compound & symmetry & system & theory & remark & result & lab value \\
\hline
SnGeSiN4 & Pm & Ga substituting for Ge (site 1 of 2), 1 in 4 & GGA-PBE & - & lattice constant a 8.241 Å; b-axis lattice constant 3.152 Å; c 8.315 Å; mean dopant–neighbour distance over the 4 closest atoms 1.907 Å; relative variation of the volume per atom 0.993 % & - \\
t-LaNbO$_4$ & - & (001) surface plane, d$_{slab}$ = 11.5 Å & GGA-PBEsol & - & ionization energy 6.90 eV & - \\
HfSTe & P3m1 & sheet, 4 layers & DFT-LDA & doubtful & E$_{vac}$ − E$_F$ 4.89 eV & - \\
tetragonal Cr2 N2 Nb1 W1 & P4mm, no. 99 & (110) surface plane, d$_{slab}$ = 8.5 Å & GGA-PBE & doubtful & average nearest-neighbor distance 2.029 Å; film thickness (nucleus to nucleus) 6.901 Å; shortest interatomic distance 1.950 Å & - \\
trigonal Al2 Cu1 & P-3m1, no. 164 & Mn dopant on a Cu site (Mn$_{\mathrm{Cu}}$), substitution level 1/9 & PW91 & doubtful & density of electronic states g(E) within roughly 0.4 eV on either side of the Fermi level 0.331 states/eV per atom & - \\
cubic O6 Sr2 Ti1 Zr1 & Fm-3m, no. 225 & - & GGA-PBE & - & formation energy per atom -3.19 eV/atom & - \\
monoclinic Pt1 Se6 Sn1 Ti1 & Cm, no. 8 & - & PBE+D3(BJ) & - & average interlayer spacing 5.764 Å & - \\
trigonal Al2 As1 Ga2 N3 & P3m1, no. 156 & - & GGA-PBE & - & lattice constant a 3.321 Å; c 11.38 Å & - \\
orthorhombic Mg1 O6 Sn5 & Pmm2, no. 25 & - & rev-vdW-DF2 & doubtful: it includes the strain energy of another functional's geometry & formation energy per atom -1.64 eV/atom & - \\
orthorhombic O4 Si1 Sn1 & Cmmm, no. 65 & (010) surface plane, d$_{slab}$ = 12.9 Å & GGA-PBE & - & E$_{vac}$ − E$_{CBM}$ 5.55 eV & - \\
trigonal Ge1 Si3 & P3m1, no. 156 & P dopant on a Si site (P$_{\mathrm{Si}}$) (site 8 of 9), substitution level 1/27 & GGA-PBEsol & - & substitutional energy 0.29 eV & - \\
orthorhombic Ge3 Si5 W4 & Amm2, no. 38 & neutral Si-on-W antisite (Si$_{\mathrm{W}}$) (next to 2 Ge and 8 Si), 24-atom supercell & r2SCAN meta-GGA & - & density of electronic states g(E) within roughly 0.4 eV on either side of the Fermi level 0.243 states/eV per atom & - \\
Ga1 P1 & - & (110) surface plane, d$_{slab}$ = 3.9 Å & SevenNet-0 (machine-learned potential) & - & E$_{surf}$ 0.57 J/m² & surface energy = 1.9 J/m² (zinc-blende, (110) face) \\
zinc-blende BN & - & - & GGA-PBE & - & lattice constant a 3.626 Å; mass per unit volume 3.459 g cm⁻³; average nearest-neighbor distance 1.570 Å; shortest interatomic distance 1.570 Å & a = 3.62 Å (zincblende, 298 K), density = 3.45 g/cm³ (cubic (borazon), single crystal) \\
TiGeSi & - & (010) film, about 8 Å thick (on the ordered crystal's own axes) & DFT-LDA & - & lattice constant a 4.844 Å; b-axis lattice constant 4.918 Å; average nearest-neighbor distance 2.520 Å; vertical height h between the lowest and highest atoms 7.289 Å & - \\
rhombohedral C & R-3m, no. 166 & - & rVV10 & - & volume per atom 9.1 Å³ per atom & C (Fd-3m): volume = 5.67 Å³/atom (323 K, diffraction) \\
tetragonal Al1 B1 Li2 S4 & I-4, no. 82 & - & PET-OMAD-S (machine-learned potential) & - & volume per atom 17.1 Å³ per atom & - \\
R8 Si & R-3 & (11-20) surface, 7.0 Å film, hydrogen-capped & HSE06 hybrid DFT & - & ionization energy 5.24 eV & - \\
zinc-blende ZnS & - & N dopant on a S site (N$_{\mathrm{S}}$), substitution level 1/16 & PBE+D3 & doubtful: it includes the strain energy of another functional's geometry & substitutional energy 3.19 eV & - \\
monoclinic Ge1 Pt4 Si3 & Pm, no. 6 & - & PET-OMat-S (machine-learned potential) & - & formation energy per atom -0.61 eV/atom & - \\
monoclinic Cd1 Mg1 S4 Zn2 & Cm, no. 8 & (010) surface plane, d$_{slab}$ = 5.9 Å & r2SCAN meta-GGA & - & E$_{surf}$ 0.52 J/m² & - \\
rhombohedral Al1 As1 Bi1 In1 & R3m, no. 160 & (11-20) surface plane, d$_{slab}$ = 6.7 Å & GGA-PBE & - & calculated bandgap energy 0.23 eV & - \\
orthorhombic Mg1 O2 Zn1 & Pmc2$_1$, no. 26 & Ag dopant on a Zn site (Ag$_{\mathrm{Zn}}$), substitution level 1/8 & HSEsol & - & calculated largest energy gap near the Fermi level 1.984 eV; calculated HOMO-LUMO energy gap ΔE$_{HL}$ 1.047 eV; net spin magnetization integrated over the cell 1 Bohr magnetons; highest spin moment of any atom 0.399 Bohr magnetons & Mg0.5Zn0.5O (alloy): band gap = 4.5 eV (film) \\
A-type Y$_2$O$_3$ & P-3m1, no. 164 & (0001) surface plane, d$_{slab}$ = 5.9 Å & DFT-LDA & - & E$_{vac}$ − E$_{CBM}$ 2.83 eV & Y2O3 (Ia-3): electron affinity = 1.84 eV \\